Computed values

| Formula | Symmetry | System | experimental value | Theory | Result |
|---|---|---|---|---|---|
| Fe3O4 | Imma | double counting: fixed, kelvin: 600 | - | PBEsol+DMFT at 600 K with a fixed double counting, paramagnetic | maximum persistent local moment μ_loc (one Cartesian component, paramagnetic DMFT) 4.0 μB; largest single-axis instantaneous local moment from dynamical mean-field theory 4.08 μB |
| K4Co3FeO8 | P4mm | element: Co | - | PBEsol+U+V (U and V by linear response) | highest PBEsol+U+V on-site magnetic moment 3.55 μB |
| CrCo4Ga2Si | P4/mmm | - | - | r2SCAN | bulk modulus B0 212 GPa |
| HfF4 | Cmcm | - | - | PBE | total magnetic moment per atom 0.00 Bohr magnetons per atom |
| NdMnSiH | P4/nmm | - | - | r2SCAN | formation energy per atom -0.69 eV per atom |
| Rb4Co3FeO8 | P4mm | - | - | r2SCAN+U | formation energy per atom -1.46 eV per atom |
| ZrMn4P2 | P4/nmm | - | - | r2SCAN | computed band gap 0.00 eV |
| K3TaS4 | I-43m | - | - | HSE06 | computed Eg^dir 3.48 eV |
| chalcopyrite NaPN2 | - | - | volume = 10.78 Å³/atom (diffraction) | r2SCAN | V/N 10.8 Å³ per atom |
| NiMn2F6 | P-31m | - | - | r2SCAN | computed band gap 2.35 eV |
| Sr3Si2As4 | C2/c | - | - | PBE | total magnetic moment per atom 0.00 Bohr magnetons per atom |
| La2PdPtGe6 | P4mm | - | - | anisotropic Eliashberg theory in PBEsol | Tc obtained by solving the anisotropic Eliashberg equations 0.0 K |
| ScNbGe | I4/mmm | - | - | r2SCAN | formation energy per atom -0.70 eV per atom |
| CsBiHf2O6 | Pmc21 | - | - | r2SCAN | computed band gap 4.55 eV |
| K2Pb2S3 | I213 | - | - | r2SCAN+rVV10 | total magnetic moment per atom 0.00 Bohr magnetons per atom |
| ReTcCl8 | Pc | - | - | r2SCAN+rVV10 | largest site-resolved magnetic moment 1.33 μB; saturation magnetization 0.20 T |
| In2TiCl6 | Fm-3m | - | - | PBE | formation energy per atom -1.31 eV per atom |
| Cs2(BF4)Cl | I4/mcm | - | - | PBEsol | theoretical density 3.55 g cm⁻³ |
| Sc4(SO4)5(S2O3) | P1 | - | - | G0W0 with the Bethe-Salpeter equation (from r2SCAN) | computed Eg^opt (G0W0+BSE) 4.67 eV; G0W0-BSE energy of the first direct exciton 4.68 eV; computed Eb of the optical-gap exciton 2.03 eV |
| GdTaIr2Sb2 | I-42d | - | - | r2SCAN | largest site-resolved magnetic moment 7.04 μB; saturation magnetization 0.00 T; FM stabilisation energy against the most favourable competing order -4 meV per magnetic atom |
| LaPdSn | Imm2 | - | - | r2SCAN | V/N 24.8 Å³ per atom |
| Fe3O2Br5 | Imm2 | - | - | r2SCAN+U+rVV10 | largest site-resolved magnetic moment 3.51 μB; saturation magnetization 0.00 T; FM stabilisation energy against the most favourable competing order -253 meV per magnetic atom |
| Sr5Mn2Sn2Te3 | I4/mmm | - | - | r2SCAN | formation energy per atom -1.27 eV per atom |
| zircon-type YAsO4 | I41/amd | - | - | r2SCAN+rVV10 | total magnetic moment per atom 0.00 Bohr magnetons per atom |
| Cs2InAlH6 | Cmcm | - | - | r2SCAN | total magnetic moment per atom 0.00 Bohr magnetons per atom |
| LiGd2FeO6 | P21/c | - | - | PBE | theoretical density 7.09 g cm⁻³; signed distance to the hull of all other phases (positive above) -31 meV atom⁻¹; atomisation energy per atom 5.75 eV per atom |
| Na2CrO4 | I-4 | - | Na2CrO4 (orthorhombic, Cmcm): formation enthalpy = -1329 kJ/mol (298 K) | r2SCAN | formation energy per atom -1.98 eV per atom |
| PNH3Cl3 | P21/m | - | - | r2SCAN+rVV10 | formation energy per atom -0.66 eV per atom |
| BeI2 | I-42d | spin polarization neglected | - | r2SCAN+rVV10 | computed Eg^dir 4.14 eV |
| RuTcI4Cl2 | C2/m | transition: Néel | - | r2SCAN+rVV10 fit to orders, mean field | T_N^MF (total-energy mapping) 151 K |
| KNa2PO4 | I-42m | - | - | r2SCAN | clamped-ion permittivity ε∞ computed with the r2SCAN functional 2.30 |
| Mg7Ni5O9(OH)3F3 | P3m1 | - | - | r2SCAN+U | theoretical density 4.15 g cm⁻³; signed distance to the hull of all other phases (positive above) 31 meV atom⁻¹ |